GeF2 in Pnma, -1.5% biaxial strain in the (010) plane by DFT-LDA -> volume 13.8 Å³/atom; vs experimental value: unstrained GeF2 (P212121): volume = 16.73 Å³/atom (diffraction)
ruthenium cobalt silicide RuCo3Si4 in #146, -4.5% uniaxial strain along [1-100] by DFT (PBEsol) -> volume 11.0 Å³/atom
L12 Ni3Ge in Pm-3m by r2SCAN+rVV10 -> volume 10.9 Å³/atom
Ge9SnSi2 in #8, +4.5% uniaxial strain along [010] by PET-OMat-S (machine-learned potential) -> volume 24.8 Å³/atom
TaNbW2As8 in Cm by PET-MAD-S 1.6 (machine-learned potential) -> volume 17.7 Å³/atom
cobalt nickel silicide Co3NiSi8 in #221, at 12 GPa by GFN1-xTB (tight binding) -> volume 13.0 Å³/atom
W-Ni-Al compound WNi2Al in #225, at 4 GPa by EAM (force field) -> volume 13.4 Å³/atom
zirconium rhenium selenide ZrReSe4 in #187 by PBE+D3(BJ) -> volume 22.0 Å³/atom
tantalum niobium vanadium nitride TaNbVN3 in #156 by PET-OMat-S (machine-learned potential) -> volume 10.3 Å³/atom
indium gallium nitride InGa2N3 in #119 by DFT (PBEsol) -> volume 12.6 Å³/atom
SrCaMoWO8 in #82, +3% biaxial strain in the (001) plane by PET-MAD-S 1.6 (machine-learned potential) -> volume 14.3 Å³/atom
barium nickel hafnium oxide BaNi2Hf2O8 in #148 by PBE+U -> volume 15.2 Å³/atom
lead zirconium nitride PbZrN2 in #156, at 6 GPa by DFT-LDA -> volume 17.3 Å³/atom
ruthenium cobalt nickel silicide RuCo2NiSi8 in #10, -1% biaxial strain in the (001) plane by GFN1-xTB (tight binding) -> volume 14.5 Å³/atom
PtPdGeSi in Pm by DFT (PBEsol) -> volume 15.4 Å³/atom
Rb4LiF5 in R-3m by SevenNet-0 (machine-learned potential) -> volume 20.3 Å³/atom
Sc3AlN4 in Pm by PET-OMAD-S (machine-learned potential) -> volume 12.4 Å³/atom
L10 NiFe, +0.75% uniaxial strain along [001] by DFT (PBE) -> volume 11.3 Å³/atom; vs experimental value: unstrained NiFe (P4/mmm): volume = 11.49 Å³/atom (diffraction)
boron nitride in #42, +2% uniaxial strain along [010] by vdW-DF-cx -> volume 8.9 Å³/atom; vs experimental value: unstrained BN (F-43m): volume = 5.91 Å³/atom (diffraction)
HfZrAs4 in Pmn21 by revPBE -> volume 19.9 Å³/atom
bcc iron in #229 by DFT (PBE) -> volume 11.5 Å³/atom; vs experimental value: volume = 11.73 Å³/atom (diffraction)
ZrNiAl-type YPdAl by DFT (PBE) -> volume 20.1 Å³/atom
LiSbSe2 in #8 by DFT (PBE) -> volume 24.4 Å³/atom
strontium zinc osmium oxide Sr2ZnOsO6 in #123 by PET-OMat-S (machine-learned potential) -> volume 13.1 Å³/atom